Simulation summary

According to r2SCAN+U+rVV10, monoclinic Ti3In4Br12 [Cm, #8] (remark: has imaginary modes; may be too low, without LO-TO splitting) has an ω_max of 290 1/cm.
At the r2SCAN+U level, orthorhombic neodymium cobaltate [Pnma, #62] shows an ω_max of 706 1/cm, a mean phonon frequency of 358 1/cm, a T_D derived from the average phonon frequency of 686 K, a widest phononic band gap of 59 1/cm, a zero-point energy correction of 66.5 meV per atom and a specific heat capacity at constant volume c_V (T = 298 K) of 0.380 J g⁻¹ K⁻¹.
At the DFT (r2SCAN) level, rhombohedral AgInS2 (AIS) [R-3m, #166] shows an ω_max of 295 1/cm, a highest zone-centre LO frequency of 280 1/cm, a mean phonon frequency of 148 1/cm, a T_D derived from the average phonon frequency of 283 K, a widest phononic band gap of 0 1/cm and a zero-point energy correction of 27.5 meV per atom. As measured, AgInS2 (chalcopyrite, I-42d) has a Debye temperature of 201 K.
At the DFT (r2SCAN) level, tetragonal IrLa2O5 [I4/m, #87] (remark: has imaginary modes; may be too low, without LO-TO splitting) shows an ω_max of 747 1/cm.
According to r2SCAN+U, LaCu3Co4O12 [Im-3] has an ω_max of 688 1/cm, a highest zone-centre LO frequency of 688 1/cm, a mean phonon frequency of 414 1/cm, a T_D derived from the average phonon frequency of 795 K, a widest phononic band gap of 72 1/cm and a zero-point energy correction of 77.0 meV per atom.
At the DFT (r2SCAN) level, wurtzite boron arsenide shows an ω_max of 727 1/cm, a mean phonon frequency of 439 1/cm, a T_D derived from the average phonon frequency of 843 K, a widest phononic band gap of 292 1/cm, a zero-point energy correction of 81.7 meV per atom and a specific heat capacity at constant volume c_V (T = 298 K) of 0.397 J g⁻¹ K⁻¹. Measurements on BAs (zincblende, F-43m) find a Debye temperature of 800 K.
At the DFT (r2SCAN) level, monoclinic TcO2 (technetium dioxide) [P2_1/c, #14] shows an ω_max of 838 1/cm, a highest zone-centre LO frequency of 838 1/cm, a mean phonon frequency of 406 1/cm, a T_D derived from the average phonon frequency of 780 K, a widest phononic band gap of 48 1/cm and a zero-point energy correction of 75.6 meV per atom.
At the DFT (r2SCAN) level, monoclinic PbTeF6 [P2_1/c, #14] shows an ω_max of 630 1/cm, a highest zone-centre LO frequency of 630 1/cm, a mean phonon frequency of 230 1/cm, a T_D derived from the average phonon frequency of 441 K, a widest phononic band gap of 44 1/cm and a zero-point energy correction of 42.8 meV per atom.
At the r2SCAN+rVV10 level, tetragonal Sn3MgTe4 [P4/mmm, #123] (remark: may be too low, without LO-TO splitting) shows an ω_max of 213 1/cm.
According to r2SCAN+U, CuNiRhF6 [P42nm] (remark: has imaginary modes; may be too low, without LO-TO splitting) has an ω_max of 526 1/cm.
According to r2SCAN+rVV10, C14H12CdN8S2 [P-1] has an ω_max of 3194 1/cm, a mean phonon frequency of 1007 1/cm, a T_D derived from the average phonon frequency of 1931 K, a widest phononic band gap of 858 1/cm, a zero-point energy correction of 187.2 meV per atom and a specific heat capacity at constant volume c_V (T = 298 K) of 0.852 J g⁻¹ K⁻¹.
According to DFT (r2SCAN), hexagonal Ta6Ba3Si4O26 [P-62m, #189] has an ω_max of 1235 1/cm, a highest zone-centre LO frequency of 1234 1/cm, a mean phonon frequency of 407 1/cm, a T_D derived from the average phonon frequency of 780 K, a widest phononic band gap of 128 1/cm and a zero-point energy correction of 75.6 meV per atom.
At the r2SCAN+rVV10 level, monoclinic BiSb3S6 [P2_1/m, #11] shows an ω_max of 352 1/cm.
According to r2SCAN+rVV10, trigonal Bi4GeTe7 [P-3m1, #164] has an ω_max of 153 1/cm, a highest zone-centre LO frequency of 153 1/cm, a mean phonon frequency of 83 1/cm, a T_D derived from the average phonon frequency of 160 K, a widest phononic band gap of 0 1/cm and a zero-point energy correction of 15.5 meV per atom. Measurements on it find a Debye temperature of 135.7 K (polycrystal, calorimetric, low-temperature heat capacity).
At the DFT (r2SCAN) level, FePSe [P21/c] shows an ω_max of 440 1/cm, a highest zone-centre LO frequency of 440 1/cm, a mean phonon frequency of 274 1/cm, a T_D derived from the average phonon frequency of 525 K, a widest phononic band gap of 0 1/cm and a zero-point energy correction of 50.9 meV per atom.
According to DFT (r2SCAN), hexagonal CrBeLa3S7 [P6_3, #173] has an ω_max of 545 1/cm, a highest zone-centre LO frequency of 535 1/cm, a mean phonon frequency of 218 1/cm, a T_D derived from the average phonon frequency of 418 K, a widest phononic band gap of 130 1/cm and a zero-point energy correction of 40.5 meV per atom.